Relaxed structures from a DFT study of Sc on Si's site in ZrSiO4 (I41/amd)

They can include metastable forms and reference structures, such as a clean host or a free molecule. Learned potentials proposed many of the starting structures, and made any amorphous part.

A periodic cell (O168ScSi41Zr42, charge +3, atomic moments summing to 1.7 μB), relaxed in r2SCAN with forces of up to 0.17 eV/Å left:
252
Lattice="-13.2452 0 5.988 -6.6226 -13.2452 0 3.3113 3.3113 14.9701" pbc="T T T"
O -4.574 -8.398 0.367
Si -3.32 -4.958 0.736
O -6.95 -10.225 0.947
O -7 -12.76 1.535
O -9.967 -12.791 1.831
O -3.342 -6.186 1.809
O -3.313 -3.751 1.82
Sc -5.374 -10.497 1.976
Si -6.624 -4.93 2.241
Zr -3.337 -1.678 2.243
O -7.561 -12.212 2.487
O -7.871 -8.198 2.628
O -5.434 -8.512 2.66
O -1.222 -1.719 2.667
O -5.41 -1.635 2.671
O -12.079 -11.579 3.325
O -7.843 -4.959 3.313
O -5.403 -4.948 3.311
Zr -10.099 -11.58 3.719
Si -6.69 -8.304 3.727
Zr -9.938 -4.956 3.744
Si -6.629 -1.646 3.745
Zr -3.322 -4.946 3.753
O -9.927 -9.501 4.137
O -9.957 -7.059 4.149
O -3.294 -0.422 4.141
O -3.333 -7.069 4.15
O -9.943 -2.851 4.173
O -3.323 -2.861 4.157
O -6.739 -9.577 4.737
O -13.269 -9.522 4.81
O -13.252 -7.086 4.817
O -6.577 -7.09 4.782
O -6.623 -2.869 4.811
O -6.628 -0.422 4.814
O -0.051 -0.405 4.79
Si -9.932 -8.28 5.217
Zr -13.246 -5.007 5.215
Zr -6.629 -4.963 5.221
Si -3.305 -1.639 5.229
Zr -13.267 -11.602 5.266
Zr -6.448 -11.61 5.328
Si -9.946 -1.639 5.253
O -8.67 -11.596 5.475
O -15.42 -11.607 5.617
O -11.135 -11.583 5.644
O -8.721 -4.974 5.648
O -4.537 -4.963 5.645
O -2.099 -4.958 5.644
O -11.164 -4.969 5.66
O -18.002 -11.576 6.112
O -15.366 -8.295 6.322
O -11.151 -8.307 6.29
O -8.702 -8.261 6.276
O -4.543 -8.319 6.295
O -8.719 -1.651 6.315
O -2.079 -1.66 6.292
O -11.162 -1.643 6.34
O -4.528 -1.625 6.294
Si -9.837 -11.587 6.651
Zr -13.226 -8.299 6.715
Zr -6.623 -8.272 6.735
Si -9.938 -4.979 6.725
Si -3.317 -4.957 6.719
Zr -6.619 -1.666 6.733
Si -16.502 -11.682 6.783
Zr -13.246 -1.826 6.759
O -13.274 -10.386 7.15
O -6.633 -6.192 7.129
O -6.633 -3.753 7.136
O -6.644 0.442 7.149
O -6.564 -10.375 7.165
O -13.253 -6.227 7.152
O -13.245 -3.811 7.152
O 0.057 0.44 7.18
O -9.83 -10.369 7.73
O -3.213 0.446 7.734
O -9.938 -6.202 7.79
O -3.321 -6.177 7.788
O -9.945 -3.761 7.801
O -3.318 -3.731 7.784
O -16.528 -10.41 7.851
O -9.824 0.395 7.879
Si -13.212 -11.597 8.238
Zr -9.916 -8.286 8.206
Zr -3.303 -8.26 8.239
Si -13.253 -5.03 8.24
Si -6.637 -4.973 8.208
Zr -3.302 -1.636 8.211
Zr -16.453 -8.201 8.255
Zr -9.907 -1.699 8.254
Si 0.059 1.66 8.26
O -12.01 -8.31 8.635
O -7.826 -8.283 8.632
O -12.048 -1.607 8.638
O -5.398 -1.631 8.636
O -14.435 -8.284 8.654
O -5.391 -8.267 8.653
O -7.832 -1.669 8.654
O -1.208 -1.651 8.654
O -14.407 -11.587 9.337
O -11.966 -11.588 9.265
O -14.481 -4.991 9.293
O -12.033 -4.99 9.298
O -7.856 -4.97 9.282
O -5.416 -4.971 9.271
O -1.172 1.661 9.307
O 1.271 1.668 9.336
O -18.554 -11.621 9.518
Zr -9.88 -11.581 9.684
Si -13.206 -8.292 9.729
Si -6.616 -8.274 9.719
Zr -9.94 -4.993 9.723
Zr -3.326 -4.927 9.686
Si -13.251 -1.655 9.74
Si -6.607 -1.646 9.723
Si 0.006 -1.648 9.738
Zr -16.437 -11.665 9.886
O -9.919 -9.503 10.12
O -9.937 -7.071 10.132
O -3.315 -2.838 10.127
O -3.299 -0.406 10.12
O -16.526 -9.508 10.151
O -3.283 -7.018 10.158
O -9.955 -2.897 10.156
O -9.91 -0.475 10.195
O -13.226 -9.506 10.801
O -6.616 -9.489 10.799
O -13.234 -7.064 10.787
O -6.636 -7.053 10.787
O -13.216 -2.869 10.805
O -6.615 -2.866 10.788
O -6.612 -0.426 10.798
O 0.02 -0.43 10.813
Si -16.559 -8.291 11.226
Si -9.941 -8.289 11.202
Si -3.292 -8.232 11.227
Zr -13.244 -4.973 11.224
Zr -6.646 -4.954 11.192
Si -3.31 -1.619 11.204
Zr -6.543 1.654 11.242
Zr 0.026 1.66 11.245
Si -9.933 -1.7 11.256
O -11.165 -4.971 11.64
O -8.731 -4.974 11.637
O -4.557 -4.885 11.589
O -2.1 -4.883 11.597
O -4.49 1.675 11.635
O -2.059 1.673 11.638
O -15.26 -11.604 11.713
O 2.11 1.738 11.723
O -17.674 -11.6 11.779
O -15.34 -8.265 12.294
O -11.156 -8.288 12.279
O -8.726 -8.28 12.282
O -4.536 -8.228 12.282
O -8.712 -1.682 12.317
O -11.159 -1.649 12.315
O -4.528 -1.61 12.282
O -2.092 -1.616 12.282
Si -3.332 -4.861 12.633
Zr -13.245 -8.279 12.713
Zr -6.664 -8.278 12.69
Si -9.948 -4.963 12.714
Zr -13.243 -1.672 12.745
Zr -0.008 -1.658 12.729
Zr -6.621 -1.648 12.719
Si -3.275 1.688 12.709
Si -9.822 1.654 12.827
O -13.249 -6.186 13.132
O -6.633 -6.188 13.135
O -13.248 -3.749 13.139
O -6.681 -3.739 13.115
O -13.223 -10.366 13.162
O -6.636 -10.361 13.155
O -6.59 0.441 13.164
O 0.023 0.438 13.164
O -3.334 -6.098 13.667
O -3.337 -3.674 13.745
O -9.911 -10.348 13.79
O -9.953 -6.183 13.786
O -9.948 -3.747 13.793
O -3.291 0.474 13.789
O -16.475 -10.356 13.862
O -9.854 0.432 13.873
Zr -3.422 -8.117 14.142
Zr -9.95 -8.263 14.2
Si -13.255 -4.97 14.209
Si -6.7 -4.953 14.182
Zr -9.925 -1.657 14.246
Zr -3.315 -1.578 14.198
Si -6.603 1.661 14.237
Si 0.008 1.665 14.227
O -14.463 -8.266 14.633
O -12.023 -8.269 14.634
O -5.436 -8.348 14.624
O -7.865 -8.242 14.647
O -5.394 -1.654 14.648
O -1.226 -1.638 14.637
O -12.018 -1.659 14.659
O -7.837 -1.644 14.652
O -5.48 -4.888 15.249
O -14.474 -4.961 15.275
O -12.044 -4.962 15.291
O -7.886 -4.982 15.288
O -7.813 1.661 15.332
O -5.385 1.668 15.307
O -1.208 1.664 15.305
O 1.228 1.675 15.313
Zr -3.453 -4.838 15.579
Si -13.245 -8.269 15.694
Si -6.647 -8.268 15.704
Zr -9.968 -4.955 15.709
Si -6.618 -1.638 15.718
Zr -3.312 1.68 15.713
Zr -9.898 1.675 15.79
O -9.94 -9.487 16.14
O -9.957 -7.042 16.141
O -3.283 -2.839 16.14
O -3.317 -0.401 16.142
O -16.526 -9.462 16.169
O -9.935 -2.87 16.151
O -9.935 -0.417 16.192
O -13.24 -9.48 16.786
O -13.248 -7.054 16.777
O -6.581 -7.07 16.806
O -13.246 -2.868 16.804
O -6.637 -2.857 16.794
O -6.618 -0.424 16.801
Si -9.975 -8.265 17.191
Zr -13.267 -4.949 17.202
Zr -6.664 -4.929 17.199
Si -9.938 -1.655 17.23
Zr -6.618 1.657 17.229
O -11.185 -4.972 17.649
O -8.736 -4.987 17.639
O -8.705 1.731 17.71
O -4.542 1.686 17.654
O -11.17 -8.274 18.283
O -15.341 -8.238 18.342
O -11.155 -1.677 18.308
O -8.72 -1.664 18.304
Zr -13.226 -8.275 18.629
Si -9.958 -4.986 18.706
Si -9.923 1.739 18.794
O -13.305 -6.229 19.153
O -13.3 -3.771 19.168
O -6.667 2.923 19.179
O -9.927 0.456 19.809
O -9.929 2.928 19.94
Si -13.293 -5.006 20.225
O -12.023 -1.665 20.642

A periodic cell (O168ScSi41Zr42, charge +2, atomic moments summing to 0.9 μB), relaxed in r2SCAN:
252
Lattice="-13.2452 0 5.988 -6.6226 -13.2452 0 3.3113 3.3113 14.9701" pbc="T T T"
O -4.559 -8.319 0.337
Si -3.315 -4.974 0.739
O -6.975 -10.184 0.867
O -6.813 -12.737 1.312
O -9.954 -12.795 1.826
O -3.338 -6.204 1.811
O -3.311 -3.761 1.819
Sc -5.549 -10.779 1.964
Si -6.617 -4.94 2.236
Zr -3.312 -1.675 2.239
O -7.345 -12.229 2.432
O -5.447 -8.654 2.631
O -7.864 -8.212 2.628
O -1.213 -1.702 2.668
O -5.397 -1.643 2.671
O -12.059 -11.582 3.321
O -7.834 -4.968 3.311
O -5.398 -4.952 3.307
Zr -10.06 -11.594 3.701
Si -6.672 -8.356 3.71
Zr -9.931 -4.958 3.743
Zr -3.312 -4.959 3.741
Si -6.616 -1.652 3.745
O -9.917 -9.509 4.133
O -9.95 -7.062 4.147
O -3.362 -7.085 4.14
O -3.293 -0.431 4.14
O -9.933 -2.851 4.176
O -3.312 -2.871 4.155
O -6.742 -9.605 4.75
O -13.253 -9.516 4.807
O -13.249 -7.078 4.816
O -6.54 -7.124 4.756
O -6.613 -2.877 4.809
O -6.618 -0.428 4.815
O -0.038 -0.433 4.842
Si -9.926 -8.286 5.211
Zr -13.24 -4.981 5.23
Zr -6.618 -4.981 5.209
Si -3.298 -1.649 5.225
Zr -13.25 -11.598 5.259
Si -9.939 -1.637 5.255
Zr -6.442 -11.635 5.351
O -8.659 -11.608 5.478
O -15.39 -11.582 5.637
O -11.122 -11.588 5.634
O -8.71 -4.98 5.647
O -4.529 -4.97 5.642
O -2.093 -4.974 5.64
O -11.152 -4.966 5.661
O -17.951 -11.554 6.004
O -15.36 -8.323 6.323
O -11.144 -8.307 6.287
O -8.697 -8.262 6.273
O -4.534 -8.335 6.303
O -2.077 -1.669 6.294
O -11.152 -1.637 6.342
O -8.71 -1.65 6.316
O -4.522 -1.635 6.29
Si -9.832 -11.591 6.645
Zr -13.232 -8.289 6.716
Zr -6.617 -8.286 6.723
Si -9.927 -4.978 6.725
Si -3.31 -4.964 6.715
Zr -6.614 -1.67 6.729
Si -16.507 -11.657 6.773
Zr -13.246 -1.738 6.769
O -13.252 -10.384 7.145
O -6.627 -6.201 7.116
O -6.626 -3.761 7.13
O -6.625 0.441 7.147
O -6.565 -10.379 7.178
O -13.246 -6.211 7.152
O -13.239 -3.777 7.16
O 0.063 0.43 7.201
O -9.825 -10.373 7.727
O -3.208 0.446 7.733
O -9.931 -6.202 7.789
O -3.316 -6.182 7.786
O -9.931 -3.759 7.8
O -3.308 -3.736 7.777
O -16.637 -10.421 7.865
O -9.858 0.406 7.864
Si -13.202 -11.595 8.232
Zr -16.51 -8.253 8.243
Zr -9.918 -8.288 8.201
Zr -3.297 -8.263 8.242
Si -13.246 -5.002 8.232
Si -6.63 -4.982 8.199
Zr -3.294 -1.638 8.204
Zr -9.913 -1.687 8.253
Si 0.068 1.657 8.269
O -14.457 -8.295 8.648
O -12.019 -8.304 8.632
O -7.826 -8.284 8.628
O -5.389 -8.27 8.65
O -7.825 -1.662 8.649
O -1.199 -1.655 8.65
O -5.39 -1.634 8.633
O -12.028 -1.603 8.662
O -14.405 -11.583 9.321
O -11.96 -11.588 9.267
O -14.473 -4.99 9.29
O -12.025 -4.985 9.295
O -7.847 -4.978 9.276
O -5.409 -4.978 9.261
O -1.165 1.66 9.313
O 1.282 1.669 9.338
O -18.509 -11.681 9.621
Zr -9.873 -11.583 9.684
Si -13.226 -8.293 9.719
Si -6.615 -8.276 9.715
Zr -9.934 -4.989 9.72
Zr -3.316 -4.93 9.679
Si -13.246 -1.641 9.742
Si -6.602 -1.644 9.718
Si 0.016 -1.648 9.732
Zr -16.437 -11.654 9.899
O -9.92 -9.504 10.116
O -9.936 -7.072 10.129
O -3.308 -2.836 10.117
O -3.292 -0.406 10.116
O -16.5 -9.518 10.169
O -3.281 -7.02 10.153
O -9.938 -2.899 10.158
O -9.879 -0.474 10.197
O -13.228 -9.507 10.795
O -6.617 -9.491 10.795
O -13.24 -7.066 10.78
O -6.634 -7.054 10.782
O -13.218 -2.875 10.795
O -6.611 -2.866 10.78
O -6.603 -0.425 10.793
O 0.027 -0.429 10.805
Si -16.554 -8.293 11.228
Si -9.94 -8.29 11.2
Si -3.291 -8.235 11.225
Zr -13.238 -4.973 11.213
Zr -6.634 -4.956 11.186
Si -3.301 -1.621 11.198
Zr -6.534 1.656 11.236
Zr 0.035 1.659 11.245
Si -9.917 -1.7 11.254
O -11.155 -4.973 11.639
O -8.721 -4.977 11.633
O -4.545 -4.878 11.574
O -2.087 -4.865 11.579
O -4.483 1.673 11.634
O -2.055 1.67 11.636
O -15.24 -11.608 11.72
O 2.119 1.72 11.712
O -17.66 -11.595 11.822
O -15.335 -8.252 12.295
O -11.156 -8.289 12.276
O -8.724 -8.282 12.279
O -4.539 -8.234 12.272
O -11.141 -1.655 12.316
O -8.698 -1.682 12.319
O -4.519 -1.612 12.274
O -2.082 -1.619 12.274
Si -3.317 -4.863 12.619
Zr -13.242 -8.279 12.71
Zr -6.658 -8.276 12.692
Si -9.937 -4.967 12.713
Zr -13.233 -1.68 12.735
Zr 0.005 -1.658 12.724
Zr -6.61 -1.648 12.716
Si -3.269 1.683 12.71
Si -9.797 1.653 12.841
O -6.634 -10.367 13.147
O -13.234 -6.191 13.127
O -6.623 -6.181 13.127
O -13.237 -3.756 13.131
O -6.672 -3.736 13.105
O -13.211 -10.366 13.16
O -6.576 0.441 13.163
O 0.025 0.435 13.157
O -3.308 -6.105 13.632
O -3.328 -3.673 13.729
O -9.907 -10.351 13.79
O -9.943 -6.188 13.784
O -9.933 -3.751 13.791
O -3.285 0.467 13.786
O -16.439 -10.357 13.874
O -9.825 0.429 13.884
Zr -9.942 -8.267 14.202
Zr -3.428 -8.145 14.152
Si -13.241 -4.975 14.203
Si -6.681 -4.947 14.178
Zr -9.913 -1.66 14.246
Zr -3.303 -1.592 14.198
Si -6.589 1.661 14.236
Si 0.011 1.66 14.222
O -14.454 -8.266 14.636
O -12.018 -8.271 14.635
O -5.455 -8.345 14.589
O -5.384 -1.655 14.645
O -1.218 -1.648 14.633
O -7.868 -8.246 14.652
O -12.006 -1.663 14.654
O -7.824 -1.647 14.651
O -5.464 -4.864 15.242
O -14.463 -4.967 15.264
O -12.031 -4.965 15.286
O -7.872 -4.984 15.28
O -7.796 1.661 15.332
O -5.372 1.669 15.307
O -1.205 1.659 15.299
O 1.226 1.664 15.306
Zr -3.41 -4.865 15.563
Si -13.237 -8.27 15.701
Si -6.635 -8.276 15.699
Zr -9.951 -4.962 15.71
Si -6.606 -1.639 15.718
Zr -3.299 1.676 15.718
Zr -9.885 1.672 15.791
O -9.938 -9.489 16.143
O -9.951 -7.048 16.143
O -3.271 -2.848 16.14
O -3.311 -0.407 16.139
O -16.526 -9.464 16.166
O -9.924 -2.873 16.151
O -9.924 -0.424 16.188
O -13.231 -9.48 16.793
O -13.241 -7.054 16.781
O -6.567 -7.073 16.796
O -13.234 -2.867 16.795
O -6.63 -2.856 16.795
O -6.603 -0.424 16.799
Si -9.966 -8.268 17.199
Zr -13.251 -4.948 17.195
Zr -6.638 -4.936 17.19
Si -9.928 -1.658 17.231
Zr -6.605 1.66 17.231
O -11.167 -4.973 17.642
O -8.72 -4.983 17.636
O -8.695 1.714 17.698
O -4.529 1.677 17.654
O -11.163 -8.274 18.29
O -15.335 -8.248 18.325
O -11.146 -1.669 18.306
O -8.711 -1.662 18.305
Zr -13.236 -8.267 18.653
Si -9.942 -4.979 18.704
Si -9.913 1.722 18.782
O -13.296 -6.212 19.141
O -13.258 -3.763 19.148
O -6.649 2.923 19.179
O -9.919 0.459 19.812
O -9.921 2.922 19.9
Si -13.273 -4.989 20.213
O -12.019 -1.67 20.642

A periodic cell (O64ScSi15Zr16, charge +3, net moment 2 μB), relaxed in HSE06 with forces of up to 0.37 eV/Å left:
96
Lattice="6.6226 -6.6226 5.988 6.6226 6.6226 5.988 -6.6226 -6.6226 5.988" pbc="T T T"
O 1.165 -1.622 2.646
O -1.245 -1.706 2.682
Si -0.027 -1.655 3.762
Zr 3.379 1.577 3.881
O 3.273 -2.905 4.145
O 3.248 -0.481 4.183
O -0.001 -2.869 4.834
O -0.052 -0.411 4.814
Zr 0.022 -4.958 5.238
Si 3.223 -1.702 5.235
O -2.165 -4.994 5.614
O 4.502 -5.044 5.635
O 2.078 -4.95 5.674
O 4.599 1.613 5.712
O 2.184 1.629 5.776
O -4.747 -4.953 6.107
O 2.04 -1.702 6.344
O 4.443 -1.637 6.29
Zr 6.469 -1.574 6.591
Si 3.3 -4.98 6.733
Si -3.253 -5.06 6.777
Zr -0.02 -1.644 6.762
Si 3.409 1.634 6.807
Zr 6.602 4.806 6.763
O 6.321 -3.625 6.914
O -0.039 -6.15 7.124
O -0.057 -3.725 7.164
O 6.684 0.425 7.157
O 6.638 2.828 7.154
O 6.221 -6.129 7.581
O 3.289 -6.185 7.837
O 3.363 -3.79 7.847
O -3.227 -6.225 7.875
Sc 7.892 -3.858 7.947
O -3.283 -3.788 7.851
O 3.376 0.424 7.869
O 3.399 2.859 7.852
Zr -3.322 -8.311 8.217
Zr 3.275 -8.301 8.24
Si -0.051 -4.949 8.214
Si 6.664 1.616 8.244
Zr 3.277 -1.669 8.26
O 5.682 -5.62 8.502
O -1.239 -8.222 8.586
O 1.201 -8.191 8.591
O 5.367 -1.594 8.636
O 7.806 -1.902 8.655
O -1.196 -1.565 8.709
O 1.206 -1.603 8.707
O -1.212 -4.951 9.336
O 1.178 -4.95 9.296
O 5.45 1.636 9.315
O 7.877 1.648 9.304
O 7.912 -4.951 9.52
Si -0.022 -8.19 9.636
Zr 3.14 -4.983 9.718
Si 6.555 -1.684 9.724
Zr 3.376 1.641 9.694
Zr 9.94 1.651 9.699
Si 0.015 -1.562 9.81
O 3.281 -2.878 10.139
O 9.898 -0.447 10.13
O 3.252 -9.537 10.179
O 3.26 -7.089 10.172
O 9.982 -2.882 10.158
O 3.239 -0.42 10.193
O -0.028 -9.419 10.666
O -0.03 -7.005 10.752
O 6.501 -2.932 10.764
O -0.004 -2.845 10.826
O 6.664 -0.462 10.778
O -0.001 -0.391 10.962
Zr -0.085 -11.427 11.15
Zr 0.026 -4.943 11.219
Si 3.275 -1.665 11.231
Si 9.932 -1.666 11.228
Si 3.262 -8.318 11.252
Zr 6.792 -4.971 11.321
O 4.572 -4.983 11.477
O 2.121 -4.962 11.63
O 4.499 -8.289 12.324
O 2.07 -1.676 12.329
O 4.508 -1.654 12.277
O 8.709 -1.693 12.29
O 11.144 -1.631 12.321
O 2.052 -8.392 12.351
Si 3.408 -4.963 12.644
Zr 6.598 -1.636 12.686
O 6.682 -6.164 13.175
O 6.694 -3.735 13.156
O 3.372 -6.177 13.74
O 3.388 -3.767 13.743
Zr 3.412 -8.195 14.247
Si 6.685 -4.941 14.243
O 5.429 -4.943 15.276
O 7.875 -4.938 15.362

A periodic cell (O64ScSi15Zr16, charge +2, net moment 1 μB), relaxed in HSE06 with forces of up to 0.28 eV/Å left:
96
Lattice="6.6226 -6.6226 5.988 6.6226 6.6226 5.988 -6.6226 -6.6226 5.988" pbc="T T T"
O -1.239 -1.69 2.679
O 1.182 -1.614 2.674
Si -0.028 -1.635 3.764
Zr 3.384 1.594 3.914
O 3.282 -2.899 4.153
O 3.272 -0.472 4.187
O -0.009 -2.868 4.827
O -0.061 -0.43 4.863
Zr 0.023 -4.958 5.237
Si 3.239 -1.691 5.241
O -2.15 -4.968 5.644
O 4.472 -5.042 5.608
O 2.068 -4.949 5.687
O 4.606 1.622 5.732
O 2.184 1.643 5.832
O -4.708 -4.928 6.01
O 2.046 -1.696 6.342
O 4.452 -1.604 6.301
Zr 6.505 -1.573 6.59
Si 3.304 -4.974 6.736
Si -3.271 -5.029 6.779
O 6.283 -3.565 6.849
Zr -0.026 -1.657 6.761
Si 3.422 1.646 6.838
Zr 6.592 4.902 6.772
O -0.037 -6.157 7.123
O -0.048 -3.734 7.16
O 6.683 0.447 7.172
O 6.632 2.863 7.17
O 6.438 -6.124 7.281
O 3.293 -6.173 7.839
O 3.37 -3.778 7.842
O -3.267 -6.211 7.865
O -3.407 -3.795 7.875
O 3.382 0.437 7.899
O 3.416 2.872 7.88
Sc 7.705 -4.134 7.955
Zr -3.329 -8.303 8.228
Zr 3.294 -8.279 8.244
Si -0.039 -4.955 8.216
Si 6.65 1.648 8.25
Zr 3.283 -1.659 8.255
O 5.927 -5.627 8.369
O -1.238 -8.21 8.587
O 1.208 -8.171 8.593
O 7.778 -2.026 8.628
O 5.36 -1.593 8.646
O -1.225 -1.606 8.693
O 1.195 -1.629 8.692
O -1.212 -4.942 9.326
O 1.194 -4.946 9.293
O 5.441 1.641 9.334
O 7.866 1.663 9.315
Si -0.017 -8.184 9.64
O 7.954 -5.008 9.641
Zr 3.174 -4.98 9.708
Si 6.56 -1.728 9.714
Zr 3.353 1.66 9.731
Zr 9.932 1.651 9.7
Si -0.007 -1.593 9.785
O 3.282 -2.872 10.141
O 9.854 -0.459 10.117
O 3.248 -9.512 10.183
O 3.29 -7.07 10.164
O 9.988 -2.887 10.175
O 3.237 -0.413 10.202
O -0.013 -9.422 10.649
O -0.029 -6.992 10.752
O 6.488 -2.96 10.772
O -0.013 -2.846 10.83
O 6.685 -0.494 10.764
O -0.01 -0.401 10.901
Zr -0.104 -11.462 11.176
Si 3.269 -8.29 11.249
Zr 0.032 -4.925 11.237
Si 3.272 -1.66 11.235
Si 9.921 -1.663 11.228
Zr 6.783 -4.994 11.354
O 4.569 -4.987 11.495
O 2.124 -4.959 11.626
O 2.053 -8.293 12.329
O 4.49 -8.316 12.335
O 2.071 -1.67 12.335
O 4.507 -1.65 12.28
O 8.703 -1.701 12.294
O 11.13 -1.617 12.318
Si 3.398 -4.972 12.656
Zr 6.599 -1.641 12.694
O 6.671 -6.171 13.199
O 6.682 -3.735 13.176
O 3.38 -3.768 13.749
O 3.359 -6.186 13.75
Zr 3.346 -8.244 14.236
Si 6.675 -4.943 14.26
O 5.417 -4.947 15.284
O 7.872 -4.942 15.361

A periodic cell (O64ScSi15Zr16, charge +1), relaxed in HSE06 with forces of up to 0.23 eV/Å left:
96
Lattice="6.6226 -6.6226 5.988 6.6226 6.6226 5.988 -6.6226 -6.6226 5.988" pbc="T T T"
O 1.151 -1.431 2.639
O -1.26 -1.797 2.687
Si -0.05 -1.576 3.748
Zr 3.384 1.692 3.928
O 3.242 -2.842 4.117
O 3.316 -0.417 4.208
O 0.047 -2.817 4.811
O -0.062 -0.385 4.863
Zr 0.031 -4.927 5.228
Si 3.288 -1.658 5.246
O 4.462 -4.9 5.592
O -2.1 -4.964 5.669
O 2.069 -4.918 5.667
O 4.604 1.685 5.741
O -4.61 -5.068 5.833
O 2.187 1.63 5.863
O 2.091 -1.651 6.348
O 4.511 -1.689 6.307
Si 3.298 -4.963 6.723
Zr 6.604 -1.698 6.708
Zr 6.546 4.877 6.731
Si -3.265 -4.947 6.758
Zr -0.008 -1.632 6.752
Si 3.429 1.646 6.858
O 6.67 -3.704 6.953
O 6.104 -6.282 7.12
O -0.019 -6.141 7.138
O -0.017 -3.718 7.16
O 6.638 0.432 7.168
O 6.672 2.848 7.171
O 3.219 -6.194 7.779
O -3.387 -3.734 7.82
O -3.474 -6.12 7.886
Sc 7.596 -5.155 7.902
O 3.366 -3.789 7.852
O 3.426 0.423 7.902
O 3.368 2.861 7.911
Zr -3.34 -8.275 8.236
Zr 3.284 -8.29 8.236
Si -0.017 -4.937 8.223
Si 6.635 1.63 8.247
Zr 3.313 -1.669 8.252
O 5.809 -5.812 8.456
O -1.254 -8.18 8.618
O 1.191 -8.209 8.623
O 5.397 -1.679 8.648
O 7.838 -1.697 8.676
O -1.222 -1.617 8.663
O 1.212 -1.641 8.686
O -1.213 -4.951 9.311
O 1.21 -4.949 9.303
O 5.43 1.667 9.339
O 7.858 1.656 9.307
Si -0.031 -8.194 9.683
Zr 3.221 -4.998 9.674
O 7.968 -4.787 9.715
Si 6.605 -1.673 9.732
Zr 9.923 1.676 9.695
Si -0.014 -1.618 9.756
Zr 3.326 1.641 9.764
O 3.329 -7.075 10.125
O 3.233 -9.521 10.21
O 3.299 -2.888 10.157
O 9.978 -2.841 10.162
O 3.278 -0.446 10.177
O 9.908 -0.406 10.156
O -0.048 -9.442 10.695
O -0.009 -7.013 10.79
O -0.021 -2.869 10.808
O 6.517 -2.872 10.832
O 6.616 -0.433 10.795
O -0.03 -0.417 10.857
Zr -0.107 -11.475 11.165
Si 3.295 -8.274 11.238
Si 3.266 -1.668 11.24
Si 9.902 -1.632 11.228
Zr 0.046 -4.971 11.253
Zr 6.779 -4.932 11.362
O 4.58 -4.963 11.495
O 2.143 -4.982 11.611
O 4.518 -8.294 12.308
O 2.085 -8.212 12.311
O 2.051 -1.665 12.322
O 8.675 -1.677 12.284
O 11.092 -1.7 12.325
O 4.476 -1.603 12.323
Si 3.4 -4.957 12.651
Zr 6.59 -1.606 12.704
O 6.664 -6.156 13.196
O 6.659 -3.716 13.183
O 3.355 -3.736 13.734
O 3.387 -6.155 13.756
Zr 3.3 -8.244 14.223
Si 6.657 -4.933 14.255
O 5.4 -4.918 15.274
O 7.855 -4.945 15.345

A periodic cell (O64ScSi15Zr16, charge -1), relaxed in HSE06:
96
Lattice="6.6226 -6.6226 5.988 6.6226 6.6226 5.988 -6.6226 -6.6226 5.988" pbc="T T T"
O -1.217 -1.619 2.668
O 1.218 -1.618 2.668
Si 0 -1.649 3.736
Zr 3.306 1.655 3.821
O 3.312 -2.869 4.169
O 3.332 -0.443 4.17
O 0 -2.877 4.802
O -0.001 -0.456 4.839
Zr 0 -4.968 5.24
Si 3.313 -1.655 5.24
O -4.512 -4.968 5.641
O 4.513 -4.967 5.641
O -2.091 -4.968 5.678
O 2.091 -4.968 5.678
O 4.55 1.655 5.69
O 2.115 1.655 5.796
O 2.098 -1.655 6.311
O 4.524 -1.637 6.311
Si -3.319 -4.968 6.744
Si 3.319 -4.968 6.744
Zr 0 -1.667 6.717
Zr 6.623 -1.662 6.659
Zr 6.623 4.972 6.66
Si 3.356 1.655 6.796
O 6.622 -6.296 6.894
O 6.624 -3.64 6.894
O 0 -6.177 7.14
O 0 -3.759 7.14
O 6.623 0.44 7.169
O 6.623 2.87 7.169
O -3.349 -6.186 7.812
O 3.35 -6.186 7.812
O -3.35 -3.75 7.812
O 3.349 -3.75 7.812
O 3.37 0.432 7.857
O 3.37 2.878 7.858
Zr -3.324 -8.267 8.234
Zr 3.324 -8.267 8.234
Si 0 -4.968 8.228
Sc 6.623 -4.967 8.234
Zr 3.324 -1.669 8.234
Si 6.623 1.655 8.24
O -1.223 -8.22 8.61
O 1.223 -8.22 8.611
O -1.223 -1.716 8.611
O 1.223 -1.716 8.61
O 5.405 -1.695 8.656
O 7.84 -1.694 8.656
O -1.215 -4.968 9.299
O 1.215 -4.968 9.299
O 5.414 1.655 9.328
O 7.832 1.655 9.328
O 5.295 -4.968 9.575
O 7.951 -4.97 9.574
Si 0 -8.234 9.672
Si 0 -1.701 9.672
Si 6.623 -1.665 9.724
Zr 3.317 -4.968 9.808
Zr 3.322 1.655 9.751
Zr 9.924 1.655 9.752
O 3.311 -9.492 10.157
O 3.291 -7.066 10.157
O 3.291 -2.869 10.157
O 9.954 -2.869 10.157
O 3.311 -0.444 10.157
O 9.935 -0.443 10.157
O 0 -9.476 10.672
O 0 -0.459 10.672
O 0 -7.041 10.778
O 0 -2.894 10.778
O 6.623 -2.858 10.827
O 6.622 -0.437 10.79
Zr 0 -11.59 11.166
Si 3.31 -8.277 11.228
Zr 0 -4.968 11.228
Si 3.31 -1.658 11.228
Si 9.936 -1.658 11.228
Zr 6.623 -4.968 11.289
O 2.073 -4.968 11.678
O 4.509 -4.968 11.784
O 2.098 -8.258 12.298
O 4.524 -8.278 12.299
O 2.099 -1.676 12.299
O 4.524 -1.658 12.299
O 8.721 -1.657 12.299
O 11.147 -1.677 12.299
Zr 6.623 -1.646 12.705
Si 3.267 -4.968 12.784
O 6.623 -6.2 13.17
O 6.623 -3.736 13.17
O 3.252 -6.191 13.846
O 3.252 -3.745 13.846
Zr 3.299 -8.291 14.222
Si 6.623 -4.968 14.222
O 5.39 -4.968 15.274
O 7.855 -4.967 15.274
